Simulation summary

HSE06 predicts that Li2S5Sr2Zr [C2/m, #12] has a calculated Eg (direct) of 2.10 eV and a calculated Eg (with SOC) of 1.71 eV.
r²SCAN+rVV10 gives Br3CaLi [P21/m, #11] a calculated Eg (direct) of 5.20 eV.
HSE06 gives AsPSr3 [C2/c, #15] a calculated Eg (direct) of 1.48 eV and a calculated Eg (with SOC) of 1.48 eV.
HSE06 gives CaO6Se2Tl2 [C2/m, #12] a calculated Eg (direct) of 3.68 eV, a calculated Eg (with SOC) of 3.19 eV and a calculated minimum direct band gap with spin-orbit coupling of 3.54 eV.
HSE06 predicts that NaLi2ICl6 [P1] has a calculated Eg (direct) of 3.23 eV, a calculated Eg (with SOC) of 3.10 eV and a calculated minimum direct band gap with spin-orbit coupling of 3.12 eV.
HSE06 predicts that YInPo2 [R-3m] has a calculated Eg (direct) of 0.77 eV and a calculated Eg (with SOC) of 0.00 eV.
HSE06 predicts that Na2UO4 [Pbca] has a calculated Eg (direct) of 4.08 eV, a calculated Eg (with SOC) of 3.48 eV and a calculated minimum direct band gap with spin-orbit coupling of 3.48 eV.
GW (G₀W₀@r²SCAN) gives GaSe [P-6m2] a calculated Eg (direct) of 2.18 eV, a quasiparticle weight at the valence band maximum of 0.78, a quasiparticle weight at the conduction band minimum of 0.80, a calculated Eg (with SOC) of 2.16 eV and a calculated minimum direct band gap with spin-orbit coupling of 2.16 eV. Experimentally, it has a smallest direct gap of 2.03 eV (ε, single crystal, optical absorption) and a band gap of 2.01 eV (hexagonal layered, 300 K, photoluminescence).
r²SCAN+rVV10 predicts that Fr2PtS2 [Immm, #71] has a calculated Eg (direct) of 1.88 eV, a calculated Eg (with SOC) of 1.41 eV and a calculated minimum direct band gap with spin-orbit coupling of 1.85 eV.
HSE06 gives CeKSe4Si [P21, #4] a calculated Eg (direct) of 3.08 eV.
HSE06 predicts that Na6O(SO4)2 [Fm-3m] has a calculated Eg (direct) of 4.72 eV and a calculated Eg (with SOC) of 4.69 eV.
HSE06 predicts that Br2Cl4K2Pa [I4/mmm, #139] has a calculated Eg (direct) of 3.33 eV.
HSE06 gives Ag2HfO6Te [R3, #146] a calculated Eg (direct) of 2.40 eV, a calculated Eg (with SOC) of 2.31 eV and a calculated minimum direct band gap with spin-orbit coupling of 2.35 eV.
HSE06 gives CdF5RbTl2 [Immm, #71] a calculated Eg (direct) of 4.47 eV, a calculated Eg (with SOC) of 4.33 eV and a calculated minimum direct band gap with spin-orbit coupling of 4.33 eV.
r²SCAN+U+rVV10 gives Cs2VCl4F2 [C2/m] a calculated Eg (direct) of 1.66 eV.
HSE06 predicts that C20H15FN2O2 [P-1, #2] has a calculated Eg (direct) of 3.68 eV and a calculated Eg (with SOC) of 3.65 eV.